Calculations on ZnAl2SnN4 (Pm) with MS1 yield a directionally averaged hole effective mass (harmonic mean) of 0.528 mₑ. Calculations on Sc4Se3STe2 (C2) ((010) biaxial strain, ε = +2%) with HSE03+SOC yield a computed E_gap of 1.3 eV. Calculations on C15b Ni5Zr with PBEsol yield a net spin moment of 0.1 μB/atom. Calculations on cobalt monosilicide (Pnma) with PBEsol yield an average DOS within approximately ±0.2 eV of the Fermi level of 0.593 states/eV per atom. With HSE06, we obtain for MnCr2Te4 (P-1) a mean atomic volume of 26 A^3/atom. Calculations on scandium aluminate (R3c) with DD-RSH-CAM yield a computed E_gap of 8.3 eV. Calculations on Cs2ThAu2Se4 (C2/m) with PET-MAD-S 1.6 (machine-learned potential) yield a mean atomic volume of 33 A^3/atom. Calculations on cesium potassium aluminum hydride (Cs2KAlH6) (Fm-3m) with MS2 yield a directionally averaged hole effective mass (harmonic mean) of 7.616 mₑ. Calculations on lithium antimonide (Fm-3m) with r2SCAN yield a cell parameter a of 6.532 angstrom, a density of 3.398 g cm⁻³, a mean nearest-neighbor separation of 2.828 angstrom, a shortest Sb–neighbor distance in the first coordination shell of 2.828 angstrom and a longest Sb–neighbour distance in the first coordination sphere of 2.828 angstrom. Measurements on it find a = 6.572 Å (β, BiF3 type) and a density of 3.29 g/cm³ (β). Calculations on scandium silver selenide (ScAgSe2) (P-42_1m) with r2SCAN yield an E_form of -1.3 eV per atom. Calculations on Ti2Sn (P63/mmc) with r2SCAN (remark: doubtful) yield an average DOS within approximately ±0.2 eV of the Fermi level of 0.438 states/eV per atom. Calculations on copper aluminum silicide (CuAl6Si2) (P-62m) with PBEsol yield an electrical resistivity at 300 K of 11 micro-ohm cm. Calculations on Ga4P2AsSb (P3m1) with r2SCAN yield an E_form of -0.4 eV per atom. Calculations on yttrium scandium oxide (YSc3O8) (Cm) with r2SCAN yield an E_form of -3.2 eV per atom. With r2SCAN, we obtain for Pd2Cl5F3 (Cm) ((001) biaxial strain, ε = -1.2%) a longest Pd–neighbour distance in the first coordination sphere of 2.445 angstrom and a strain perpendicular to the (001) plane of 1.342 %. With r2SCAN+SOC, we obtain for VMo2SiC4 (P3m1) an average DOS within approximately ±0.2 eV of the Fermi level of 0.359 states/eV per atom. Calculations on CdBe3Se2Te2 (R3m) with PBEsol yield a mean atomic volume of 22 A^3/atom. Calculations on Al3InN3As (Pm) (at 16 GPa) with r2SCAN (remark: without LO-TO splitting) yield an ω_max(Γ) of 800 cm⁻¹. With LC-ωPBE, we obtain for aluminum antimonide (P4_2/mnm) (uniaxially strained by -1.5% along [110]) a computed E_gap of 5.3 eV. Measurements on unstrained AlSb (sphalerite, F-43m) find a band gap of 1.6 eV (298 K). Calculations on Mg2ZnAsClI2 (Pm) with r2SCAN yield a density of 3.518 g cm⁻³, a mean nearest-neighbor separation of 2.522 angstrom, a cell parameter a of 7.152 angstrom, a unit-cell edge length b of 4.191 angstrom, a unit cell dimension c of 7.531 angstrom and a lattice parameter β (conventional cell) of 91.28 °. Calculations on rubidium strontium cadmium oxide (Rb2SrCd2O4) (C2/m) (using the Rb2BaCd2O4 cell parameters) with HSE06 yield a computed E_gap of 2.5 eV. With r2SCAN, we obtain for the Au-Ag compound Au5Ag (P-62m) (+0.75% [0001]/[11-20] shear strain) a lowest zone-centre optic mode frequency (negative when imaginary) of 41.31 cm⁻¹. Calculations on AuAg2In (I-4m2) with PBEsol yield an E_form of -0.1 eV per atom. With HSEsol, we obtain for cesium zinc phosphide (CsZn4P3) (P4/mmm) (uniaxially strained by -1.2% along [001]) a computed minimum direct band gap of 0.734 eV. Calculations on the Ca-La-Ag-Cu compound CaLaAgCu (F-43m) with vdW-DF-C09 yield an E_form of -0.1 eV per atom. Calculations on Mg3ZnSeTe3 (Pmm2) with PBEsol (remark: without LO-TO splitting) yield an ω_max(Γ) of 282 cm⁻¹. With r2SCAN, we obtain for cubic calcium titanium oxide a mean atomic volume of 11 A^3/atom. When CaTiO3 (Pnma) is measured, the volume is 11.18 Å³/atom (298 K, diffraction). Calculations on B1 indium(III) nitride (uniaxially strained by -1.5% along [110]) with HSE06 yield a density of 8.639 g cm⁻³, a mean nearest-neighbor separation of 2.303 angstrom, a shortest In–neighbor distance in the first coordination shell of 2.303 angstrom, a longest In–neighbour distance in the first coordination sphere of 2.334 angstrom and an average Poisson strain of 0.376 %. Experiment gives unstrained InN (wurtzite, P63mc) a density of 6810 kg/m³ (300 K). With PET-MAD-S 1.6 (machine-learned potential), we obtain for Sn2SiGe3 (Cm) a bulk modulus of 56 GPa. Calculations on the Ta-Mo compound TaMo5 (Cmmm) with r2SCAN+SOC yield a mean atomic volume of 16 A^3/atom. With r2SCAN, we obtain for Ag2CdZrO4 (I-4) a mean atomic volume of 16 A^3/atom. Calculations on sodium indium tin fluoride (NaInSnF6) (P312) ((0001) biaxial strain, ε = +1%) with SevenNet-0 (machine-learned potential) (remark: without LO-TO splitting) yield an ω_max(Γ) of 511 cm⁻¹.